Co2PdPbO4 (P2/m, monoclinic); r2SCAN (remark: doubtful); electronic density of states near the Fermi level (within about 0.2 eV): 0.223 states/eV per atom
L12 Fe3Ge, under uniaxial strain of -1% in the [110] direction; PBE; electronic density of states near the Fermi level (within about 0.2 eV): 0.712 states/eV per atom; mean carrier speed at the Fermi energy: 2.470 10⁵ m/s; near-E_F spin polarization: -62.92 %; highest spin moment of any atom: 2.148 μ_B; vs experimental value: unstrained Fe3Ge (Pm-3m): ordered moment = 2.2 μB (for Fe, magnetization and Mossbauer spectroscopy)
PbSi3C2Ge2 (P3m1), on the lattice of SnSi3C2Ge2; PBE; electronic density of states near the Fermi level (within about 0.2 eV): 0.208 states/eV per atom
ReWS4 (P-6m2), on the lattice of TaWS4; r2SCAN+rVV10; electronic density of states near the Fermi level (within about 0.2 eV): 0.354 states/eV per atom; near-E_F spin polarization: 70.20 %; highest spin moment of any atom: 0.785 μ_B
RuV2CoO6 (R3, rhombohedral), biaxially strained by +2% in the (0001) plane, cell otherwise fixed; r2SCAN (remark: doubtful); electronic density of states near the Fermi level (within about 0.2 eV): 0.494 states/eV per atom; near-E_F spin polarization: 100 %; highest spin moment of any atom: 2.567 μ_B; strain energy: 10.08 meV per atom; mean biaxial stress (tension positive): 8.182 GPa
niobium (Nb) (Im-3m, cubic); RPBE; electronic density of states near the Fermi level (within about 0.2 eV): 1.561 states/eV per atom; mean carrier speed at the Fermi energy: 5.418 10⁵ m/s
tungsten mononitride (WN) (P63mc, hexagonal), (0001) biaxial strain, ε = +3%; LDA; electronic density of states near the Fermi level (within about 0.2 eV): 0.750 states/eV per atom; mean carrier speed at the Fermi energy: 3.537 10⁵ m/s
Al4ZnPd (I422, tetragonal), (100) biaxial strain, ε = +1.2%; LDA; electronic density of states near the Fermi level (within about 0.2 eV): 0.369 states/eV per atom
MoZrCN (P3m1, trigonal), under uniaxial strain of +3% in the [0001] direction; LDA; electronic density of states near the Fermi level (within about 0.2 eV): 0.743 states/eV per atom; mean carrier speed at the Fermi energy: 3.017 10⁵ m/s; strain energy: 11.10 meV per atom; applied uniaxial stress (σ > 0 for tension): 11.73 GPa
CaSn2AsBi (P3m1, trigonal); LDA; electronic density of states near the Fermi level (within about 0.2 eV): 0.568 states/eV per atom
NiZr2 (I4/mcm, tetragonal), at 4 GPa; r2SCAN; electronic density of states near the Fermi level (within about 0.2 eV): 0.884 states/eV per atom
CoRuMoTi (Pmmm, orthorhombic), at the lattice parameters of WMoRuCo; PBEsol; electronic density of states near the Fermi level (within about 0.2 eV): 1.286 states/eV per atom; mean carrier speed at the Fermi energy: 3.780 10⁵ m/s; highest spin moment of any atom: 0.001 μ_B
WZrSe4 (P3m1); LDA; electronic density of states near the Fermi level (within about 0.2 eV): 0.350 states/eV per atom
AlW (Cmmm, orthorhombic); PBEsol; electronic density of states near the Fermi level (within about 0.2 eV): 0.450 states/eV per atom; mean carrier speed at the Fermi energy: 6.964 10⁵ m/s; isotropic shear modulus μ (Hill approximation): 84.06 GPa; modulus of elasticity (Hill average): 222.4 GPa; Poisson's ratio from the Hill-averaged bulk and shear moduli: 0.323; polycrystalline longitudinal sound velocity: 5.263 km s⁻¹
Zn4P3 (R-3m, rhombohedral); LDA; electronic density of states near the Fermi level (within about 0.2 eV): 0.479 states/eV per atom; elastic modulus C11: 105.8 GPa; elastic modulus C12: 80.01 GPa; elastic modulus C13: 77.06 GPa; elastic modulus C33: 115.5 GPa; elastic modulus C44: 27.99 GPa
Ni2PdCo2Fe5 (P4/mmm, tetragonal); PBEsol; electronic density of states near the Fermi level (within about 0.2 eV): 1.123 states/eV per atom; near-E_F spin polarization: -74.07 %; highest spin moment of any atom: 2.821 μ_B
TaGaSe4 (P2/m, monoclinic), under uniaxial strain of +3% in the [001] direction; r2SCAN; electronic density of states near the Fermi level (within about 0.2 eV): 0.253 states/eV per atom
TiV4CN4 (P3m1, trigonal); PBE; electronic density of states near the Fermi level (within about 0.2 eV): 0.453 states/eV per atom; near-E_F spin polarization: 6.52 %; highest spin moment of any atom: 0.353 μ_B
MoVN2 (P-6m2, hexagonal); PBE; electronic density of states near the Fermi level (within about 0.2 eV): 0.525 states/eV per atom
alpha′-Ag3In (Pm-3m), +1.5% biaxial strain in the (110) plane; revTPSS; electronic density of states near the Fermi level (within about 0.2 eV): 0.288 states/eV per atom; mean carrier speed at the Fermi energy: 12.32 10⁵ m/s; strain energy: 4.469 meV per atom; mean biaxial stress (tension positive): 2.720 GPa
W5Nb (Cmmm, orthorhombic), at 12 GPa; r2SCAN+SOC; electronic density of states near the Fermi level (within about 0.2 eV): 0.374 states/eV per atom
Al2Cu (Fm-3m), at 20 GPa; LDA; electronic density of states near the Fermi level (within about 0.2 eV): 0.260 states/eV per atom; mean carrier speed at the Fermi energy: 11.59 10⁵ m/s
ordered PdSn0.5Ge0.5 (Pmn21, orthorhombic), -3% uniaxial deformation along [100], cell otherwise fixed; LDA; electronic density of states near the Fermi level (within about 0.2 eV): 0.225 states/eV per atom; strain energy: 8.771 meV per atom; applied uniaxial stress (σ > 0 for tension): -5.281 GPa
rock-salt InAs (Fm-3m); PBE; electronic density of states near the Fermi level (within about 0.2 eV): 0.564 states/eV per atom; mean carrier speed at the Fermi energy: 8.398 10⁵ m/s